DFT results

compound; symmetry; system; lab value; method; remark; calculated energy gap [eV]
MgZnTe2; I-42d; -; -; HISS; -; 3.1
Ga2SeTe2; Cc; -0.5% biaxial strain in the (010) plane; unstrained Ga2SeTe2 (defect zincblende with ordered vacancy planes, F-43m): band gap = 1.22 eV (optical transmission and reflectance); evGW0@r2SCAN; -; 2.3
AlTe; R-3m; +0.75% biaxial strain in the (0001) plane; -; HSE06+D3(BJ); -; 1.6
tetragonal scheelite bismuth vanadate; -; +1.5% biaxial strain in the (110) plane; -; HISS; -; 3.9
ordered Sr₀.₅Ca₀.₅Bi₂O₄; Cm; +2.4% biaxial strain in the (100) plane, other dimensions held; -; optB88-vdW; -; 2.6
ordered Rb₀.₅K₀.₅LiSe; P4mm; +1.5% biaxial strain in the (110) plane; -; r2SCAN+D3(BJ); -; 3.0
TaZnAl₂; I4̄m2; -; -; LAK; -; 0.0
PtIrNi₂Si₂; P3m1; -; -; AM05; doubtful: it relaxed to a cell whose proportions differ from the given one's by over 8%; 0.0
GeSi₃C₃Sn; Cm; -; -; HSE12s; -; 0.5
ordered Sc₀.₇₅Al₀.₂₅N; Pm3̄m; -2.25% uniaxial strain along [001]; -; hybrid DFT (HSE06); -; 1.3
Rh₃Cu₆In₂Sn; C2/m; -; -; hybrid DFT (HSE06); -; 0.0
Pd₄Zn₂AgSn; P4/mmm; on the lattice of Pd4Zn2InSn; -; r2SCAN+SOC; -; 0.0
Ba2Eu2InGa3Al4; I4mm; -; -; LDA+U+SOC; -; 0.0
alpha-B; R-3m; -; B (phase not stated): band gap = 1.55 eV (298 K); hybrid DFT (HSE06); -; 2.1
ordered PtSi₀.₅Ge₀.₅; Pmc2₁; -; -; hybrid DFT (HSE06); -; 0.0
ZrCoGa5; P4/mmm; -; -; HSE03; -; 0.0
Rb2YSbTe4; P2/m; on the lattice of K2YSbTe4; -; revPBE0; -; 2.4
Cs₂SI₄; I4/mmm; -; -; SCAN+rVV10; -; 1.7
Rb2LiIrO6; Fm-3m; -; -; evGW0@PBEsol; -; 1.5
zinc-blende CdS; F-43m; +3% biaxial strain in the (111) plane; unstrained CdS (cubic, F-43m): band gap = 2.48 eV; DFT (r2SCAN); -; 1.3
Mg₂TaN₃; Cmc2₁; -; -; hybrid DFT (HSE06); -; 4.2
SrNiSi₂; R3̄m; -; -; hybrid DFT (HSE06); -; 0.0
NbSi; Pnma; -; -; hybrid DFT (HSE06); -; 0.0
SnGeSb₂Se₅; R3m; -; -; r2SCAN+rVV10; -; 0.0
ordered Mg₀.₅Cd₀.₅Se; I4̄2d; -; -; hybrid DFT (HSE06); -; 2.5
Zr₂CuSb₃; P4̄m2; -; -; hybrid DFT (HSE06); -; 0.0
Cd₂Sn₂BiAs₃; C2; -; -; DFT (LDA); -; 0.0
2H-tungsten disulfide; -; -; band gap = 1.4 eV (layered van der Waals crystal, 300 K, ionic liquid-gated ambipolar transistor transfer curves); r2SCAN+rVV10; -; 1.1
Pb₆S₅; C2/m; +2% biaxial strain in the (001) plane; -; revTPSS; -; 0.0
Ca₃Cd₂As₄; C2/m; -; -; hybrid DFT (HSE06); -; 0.0
WMo₂Se₂Te₄; P6̄m2; -1.5% biaxial strain in the (0001) plane; -; hybrid DFT (HSE06); -; 1.1
Ti₂AgAl₈; P4/mmm; -; -; hybrid DFT (HSE06); -; 0.0